DFT results

crystal, symmetry, case, functional, remark, result, measured
NbW2MoS8, Pmm2, -, GFN1-xTB (tight binding), without LO-TO splitting, top zone-centre optical mode 440 cm-1, -
PdHfSi, "Pnma, no. 62", -, r2SCAN, -, length of lattice vector a 6.563 Å; lattice constant b 3.870 Å; c lattice constant 7.554 Å; ρ 10.84 g cm⁻³; nearest-neighbor distance averaged over all atoms 2.561 Å; d_min(Pd–first shell) 2.479 Å, "a = 6.57, b = 3.874, c = 7.565 Å (diffraction, on the paper's own axes)"
C10H6N2O4, P-1, at 4.5 GPa, HSE06+D3(BJ), doubtful: the cell isn't fully relaxed, calculated energy gap 2.66 eV, -
TaNb₁₁, "Cmmm, no. 65", -, HSE12s, -, calculated energy gap 0.00 eV, -
ordered PtS₁.₆Se₀.₄, "P3̄m1, no. 164", uniaxial strain ε = +2% along [11̄00], rev-vdW-DF2, -, calculated energy gap 0.00 eV, -
Au2CuIn, P4/mmm, -, r2SCAN+SOC, doubtful: it includes the strain energy of another functional's geometry, ΔE relative to Pmmn 33.14 meV atom⁻¹, -
Mo₆Nb, "R3̄m, no. 166", +2.4% isotropic strain within the (0001) plane, LDA, -, average DOS within approximately ±0.2 eV of the Fermi level 0.558 states/eV per atom, -
alpha-TeO2, P41212, "+3% biaxial strain in the (001) plane, other dimensions held", HSE06, -, nearest-neighbor distance averaged over all atoms 1.865 Å; d_min(O–first shell) 1.865 Å; longest center-to-vertex distance in the O coordination polyhedron 2.132 Å, -
Y₂CuPSe₂, "I4̄m2, no. 119", -, r2SCAN, -, hole effective mass m_h* harmonically averaged over directions 1.125 mₑ, -
Al₂Ga₂Lu, "I4/mmm, no. 139", -, SevenNet-l3i5 (machine-learned potential), -, heat of formation -0.31 eV/atom, -
Cu₃V, "P6₃/mmc, no. 194", -, SevenNet-0 (machine-learned potential), -, bulk modulus 154 GPa, -
Zr₃Hf₃S₂Se₁₀, "Cm, no. 8", -, r2SCAN+D3(BJ), -, length of lattice vector a 13.91 Å; lattice constant b 11.23 Å; c lattice constant 6.486 Å; ρ 6.163 g cm⁻³; nearest-neighbor distance averaged over all atoms 2.610 Å; angle between the a and c axes of the conventional cell 117.8 deg, -
Ga2Se3, P61, -, HSE06, -, ρ 4.897 g cm⁻³; nearest-neighbor distance averaged over all atoms 2.382 Å; length of lattice vector a 6.805 Å; c lattice constant 19.09 Å; avg. 1NN shell distance (Se site) 2.430 Å, -
Hf2Fe2Ir2TlGa, P-4m2, -, r2SCAN, -, volume per atom 15.4 Å³/atom, -
Cs3K3Bi2, P3m1, -, HSE06, -, volume per atom 52.2 Å³/atom, -
Hg₅BeTe₆, "P3m1, no. 156", -, r2SCAN, -, volume per atom 33.5 Å³/atom, -